Computed values

crystal & symmetry & case & theory & remark & result & expt. \\
\hline
Zn3Cd3S5Se & P3m1, trigonal & neutral V_S center (site 3 of 5), pure-element reservoirs, 36-atom supercell & PBEsol & - & defect formation enthalpy ΔHf 3.13 eV & - \\
WNbTe4 & P-6m2, hexagonal & - & LDA & doubtful: it includes the strain energy of another functional's geometry & heat of formation -0.24 eV atom⁻¹ & - \\
MoCoNiSi3 & R3m & (11-20) surface, 5.7 Å film & PBEsol & - & work function 4.62 eV & - \\
AuHO2 & Pmn2_1, orthorhombic & two-dimensional crystal, 1-layer & rVV10 & - & theoretical band gap 1.33 eV & - \\
PtSnS4 & Imma, orthorhombic & (110) surface, 10.2 Å thick layer & PBE0@PBE & - & theoretical band gap 2.04 eV & - \\
Ga4Te2SeS & P3m1, trigonal & Sb_S center, substituted fraction x = 1/4 & LDA & doubtful: it includes the strain energy of another functional's geometry & ΔE_sub 1.52 eV & - \\
KBBF (KBe2BO3F2) & R32 & neutral K vacancy, 36-atom cell, from the pure elements & SevenNet-0 (machine-learned potential) & - & defect formation enthalpy ΔHf 4.64 eV & - \\
Mg6P3BrCl2 & R32, rhombohedral & - & PBE & doubtful & orientationally averaged effective hole mass (harmonic average) 0.553 m_0 & - \\
Mo2WTa & Cmm2, orthorhombic & (010) surface, 11.4 Å thick layer & SevenNet-0 (machine-learned potential) & - & surface formation energy 2.45 J/m² & - \\
WMo3N4 & Cm & V substituting for W (site 1 of 2), 1 in 4 & r2SCAN & - & a-axis lattice constant 10.01 angstrom; length of lattice vector b 5.704 angstrom; unit-cell parameter c 5.607 angstrom; ⟨dNN⟩ (dopant site, 6-fold coordination) 2.141 angstrom; ΔV/V (per-atom volumes) -0.877 % & - \\
YKS2 & R-3m, rhombohedral & (11-20) surface, 6.1 Å thick layer & PET-OMAD-S (machine-learned potential) & - & surface formation energy 0.82 J/m² & - \\
Ge7Si & P3m1, trigonal & - & PBEsol & - & a-axis lattice constant 3.993 angstrom; unit-cell parameter c 13.05 angstrom & - \\
W3NbS4Se4 & Pm, monoclinic & - & GFN1-xTB (tight binding) & - & D(E) averaged from about 0.4 eV below to about 0.4 eV above EF 0.331 states/eV per atom & - \\
MoTiN2 & P-6m2, hexagonal & (11-20) surface, 7.1 Å thick layer & PBE & - & work function 3.62 eV & - \\
HfZr2Ti3H6 & Pm & - & SevenNet-l3i5 (machine-learned potential) & - & average volume per atom 11.5 Å^3/atom & - \\
LaSr & P-6m2, hexagonal & - & PBEsol & without LO-TO splitting & highest Γ-point phonon frequency 107 1/cm & - \\
fcc Pd & - & (001) surface, 7.7 Å thick layer & LDA+SOC & - & work function 5.49 eV & Pd (Fm-3m): work function 4.97 eV (after 1000 h outgassing at 900 K, photoelectric) \\
Li3Sb & Fm-3m, cubic & (110) surface, 4.6 Å thick layer & TPSS & doubtful: it includes the strain energy of another functional's geometry & surface formation energy 0.53 J/m² & - \\
Sc2Al & P63/mmc & (10-10) surface, 12.6 Å film & r2SCAN & - & theoretical band gap 0.00 eV & - \\
GeSi2N4 & I-42d & B substituting for Ge, 1 in 4 & MACE-MPA-0 (machine-learned potential) & - & ΔE_sub -0.09 eV & - \\
Zn3CdSe4 & Pmm2, orthorhombic & I_Se center (next to 4 Zn), +1.2% equibiaxial strain in (100) ∥ cubic {110}, replacing 1 in every 16 & PBEsol & doubtful: it includes the strain energy of another functional's geometry & ΔE_sub 1.03 eV & - \\
Ca3PI3 & I4_132, cubic & - & PBEsol & - & heat of formation -1.67 eV atom⁻¹ & - \\
SnBiSbTe4 & R3m & - & r2SCAN+rVV10 & - & theoretical minimum direct energy gap 0.403 eV & - \\
Fe & Fm-3m, cubic & - & r2SCAN & doubtful & average volume per atom 9.9 Å^3/atom & volume 11.58 Å³/atom (diffraction) \\
GeLuScTiO6 & R3, rhombohedral & Zr_Lu center, substituted fraction x = 1/4 & LDA & - & a-axis lattice constant 5.274 angstrom; unit-cell parameter c 14.74 angstrom; ⟨dNN⟩ (dopant site, 6-fold coordination) 2.126 angstrom; ΔV/V (per-atom volumes) -0.432 % & - \\
Pd2LaSb2 & P4/nmm, tetragonal & (100) surface, 4.7 Å thick layer & r2SCAN+rVV10 & - & D(E) averaged from about 0.2 eV below to about 0.2 eV above EF 0.528 states/eV per atom & - \\
ZnMgO2 & R3m, rhombohedral & neutral O_i center, pure-element reservoirs, 28-atom supercell & PBEsol & - & defect formation enthalpy ΔHf 1.42 eV & - \\
MgSe & - & (11-20) surface slab, thickness ≈ 8 Å & PBEsol & - & electron affinity (EA) 3.45 eV & - \\
TaHfSe2Te2 & Pm, monoclinic & two-dimensional crystal, 2-layer & PBE+D3(BJ) & - & D(E) averaged from about 0.2 eV below to about 0.2 eV above EF 0.494 states/eV per atom & - \\
WN2 & P-6m2, hexagonal & - & PET-OMat-S (machine-learned potential) & - & G_VRH 214.8 GPa; modulus of elasticity (Hill average) 533.8 GPa; VRH Poisson's ratio 0.243; polycrystalline longitudinal sound velocity 7.237 km s⁻¹; vt (polycrystal) 4.218 km s⁻¹; Debye temperature derived from elastic moduli 652.8 K & - \\
orthorhombic MgSiN2 & - & (100) surface, 5.3 Å thick layer & PBEsol & - & surface formation energy 1.88 J/m² & - \\
In3NP2 & Pm, monoclinic & Ge_N center (site 2 of 2), substituted fraction x = 1/4 & PBEsol & - & ΔE_sub 0.69 eV & - \\